Calculations on Mo3WS4Se4 (#1) with r2SCAN+D3(BJ) yield a maximum phonon frequency at Γ (simulation cell) of 436.7 cm⁻¹ and a mixing enthalpy with respect to Cm MoSSe and Cm WSSe of -1.79 meV/atom.
With LDA, we obtain for W3Mo (#223) a formation energy of 0.11 eV per atom.
With r²SCAN, we obtain for VZrCrRu (#99) (remark: doubtful) a net magnetic moment μ of 0.17 μB/atom.
With G0W0+BSE, we obtain for SrZrSeO6 (#149) a lowest direct exciton binding energy of 0.936 eV and an index of refraction at 589 nm (excitons included) of 1.964.
With r²SCAN, we obtain for wurtzite InAs (remark: without LO-TO splitting) a top zone-centre optical mode of 212 cm⁻¹. As measured, InAs (P63mc) has a highest zone-centre phonon of 217.2 cm⁻¹ (nanostructure, 78 K, Raman scattering).
With r²SCAN, we obtain for GaAlSb2 (P2/m) a volume per atom of 29.7 A^3/atom.
Calculations on Ba2As2O7 (#74) with r²SCAN yield a m_h* (harmonic average over directions) of 1.477 m_0.
With BEEF-vdW, we obtain for Zn4SSe2Te (I-42m) (-2% uniaxial strain along [001]) a calculated E_g of 1.15 eV.
Calculations on rhombohedral Al4C3 with PBEsol on HSE06 bands with spin–orbit coupling yield a μ_n (directional avg., T = 300 K) of 269.3 cm²/Vs, an in-plane (basal) electron mobility at 300 K of 337.3 cm²/Vs, an electron mobility parallel to c at 300 K of 133.4 cm²/Vs, a longitudinal electron mobility (parallel to stress, 300 K) of 337.3 cm²/Vs, an electron mobility μ_e at 300 K averaged over directions normal to the stress axis of 235.3 cm²/Vs and a μ_p at 300 K (isotropic average) of 23.64 cm²/Vs.
With PBEsol, we obtain for Mo3N2 (#166) a density of electronic states g(E) within roughly 0.2 eV on either side of the Fermi level of 0.548 states/eV per atom, a polycrystalline shear modulus in the Voigt-Reuss-Hill approximation of 160.3 GPa, a Hill-averaged Young's modulus of 416.9 GPa, an elastic stiffness constant C11 of 561.9 GPa, an elastic stiffness constant C12 of 245.6 GPa and an elastic stiffness constant C13 of 205.1 GPa.
With r²SCAN, we obtain for Sr2AgAuBi2 (Cm) a volumetric mass density of 8.284 g cm⁻³, a mean distance to the closest neighbouring atom of 3.036 Å, a unit cell dimension a of 19.40 Å, a b of 4.878 Å, a c lattice constant of 8.437 Å and an angle between the a and c axes of the conventional cell of 115.6 degrees.
Calculations on Zr4PdZn (#65) with optPBE-vdW yield a formation energy of -0.35 eV per atom.